Simulation summary

SevenNet-0 (machine-learned potential) gives Cu3NiCo (space group Imm2) (at 10 GPa) a cell volume per atom of 11 Å^3/atom.
rSCAN gives scheelite-type KTcO4 (space group I41/a) (+1.6% biaxial strain in the (001) plane) a cell volume per atom of 17 Å^3/atom. When unstrained KTcO4 (I41/a) is measured, the volume is 16.99 Å³/atom (diffraction).
PBEsol+D3 gives NaIBr2 (space group R-3m) (remark: doubtful: it relaxed to a cell whose proportions differ from the given one's by over 8%) a cell volume per atom of 33 Å^3/atom.
MACE-MPA-0+D3(BJ) (machine-learned potential) gives Sn2Zn2GeO8 (space group C2/m) a cell volume per atom of 12 Å^3/atom.
GGA-PBEsol predicts that Al4AuNiSr2 (space group Amm2) has a cell volume per atom of 21 Å^3/atom.
rVV10 predicts that C54H58Si2 (space group P-1) has a cell volume per atom of 9 Å^3/atom. Measurements on it find a volume of 9.40 Å³/atom (90 K, diffraction).
r²SCAN gives Al4Cu2MoNb (space group P-4m2) a cell volume per atom of 15 Å^3/atom.
PET-MAD-S 1.6 (machine-learned potential) gives HgCu2GeTe4 (space group Fmm2) a cell volume per atom of 29 Å^3/atom.
GGA-PBEsol predicts that SnInCu6 (space group P-6m2) (-1.5% isotropic strain within the (0001) plane) has a cell volume per atom of 14 Å^3/atom.
r²SCAN predicts that Nb7Ta (space group Immm) has a cell volume per atom of 18 Å^3/atom.
HSE12s predicts that GaW2C (space group R-3m) has a cell volume per atom of 13 Å^3/atom.
r²SCAN+D3(BJ) predicts that TeSe2 (space group Pa-3) has a cell volume per atom of 27 Å^3/atom.
HSE06 predicts that HgCd3S4 (space group Amm2) (-1.5% isotropic strain within the (010) plane) has a cell volume per atom of 27 Å^3/atom.
AM05 gives AgCoLa2Mg (space group P4/mmm) a cell volume per atom of 26 Å^3/atom.
r²SCAN gives Sn2Ni3Cu2 (space group C2/m) a cell volume per atom of 16 Å^3/atom.
rVV10 gives C12H4I4Se2S4 (space group P-1) a cell volume per atom of 18 Å^3/atom.